DFT results

Compound  Space group  Case  Theory  Remark  Cell volume per atom [A^3/atom]  expt.
diamond-cubic Ge  Fd-3m  -  SCAN  -  22.8  volume = 22.63 Å³/atom (diffraction)
Sr2TiHfO6  P4/mmm  3 GPa  GGA-PBE  -  13.0  -
AlInMnNi  P4/mmm  +1% isotropic strain within the (001) plane  GGA-PBEsol  -  14.0  -
AlBN2  P-6m2  -  r2SCAN+rVV10  -  11.3  -
V2TaNbO8  C2/m  +1.5% uniaxial strain parallel to [100]  MACE-MPA-0 (machine-learned potential)  -  11.6  -
spinel Co3O4  -  -  GGA-PBEsol  doubtful  8.9  volume = 9.37 Å³/atom (diffraction)
HfZr2VN4  C2/m  -  r2SCAN meta-GGA  -  11.3  -
ZrMn2 Laves phase  -  moments aligned ferromagnetically  GGA-PBEsol  -  13.8  -
PbZrO2Se  P4/mmm  -  GGA-PBE  -  19.3  -
TiGeO4  P-4m2  8 GPa  GGA-PBE  -  9.6  -
KCNTe  Pbcm  -  PET-OMAD-S (machine-learned potential)  -  25.2  -
RuIr  P4/mmm  -  GGA-PBEsol  -  13.7  -
PtS2  P-3m1  +1% biaxial strain in the (0001) plane  DFT-LDA  -  16.4  unstrained PtS2 (P-3m1): volume = 18.26 Å³/atom (diffraction)
TiSiC2  R3m  -  PET-OMat-S (machine-learned potential)  -  11.9  -
LaScS3  Pnma  -  PET-MAD-S 1.6 (machine-learned potential)  -  23.0  -
Mn2RuCo  Pmmm  -  DFT-LDA  -  11.2  -
Sn4S7Se  R3m  -1.6% biaxial strain in the (10-10) plane  PET-MAD-S 1.6 (machine-learned potential)  -  23.5  -
CdZnGa4O8  C2/m  -  GGA-PBE  -  11.3  -
GeSc4Te7  P-3m1  -  rVV10  -  30.3  -
GaAsP2Te6  R3  -  DFT-LDA  -  27.6  -
HfSi2  Fm-3m  -  GGA-PBEsol  -  19.8  HfSi2 (Cmcm): volume = 16.23 Å³/atom (diffraction)
Zr3Si5C8  P-4  +1% isotropic strain within the (100) plane  DFT-LDA  -  12.2  -
layered perovskite Sr2MoO4  I4/mmm  -  DFT-LDA  -  13.4  -
W2S3Se  P3m1  -  PET-OMAD-S+D3(BJ) (machine-learned potential)  -  17.1  -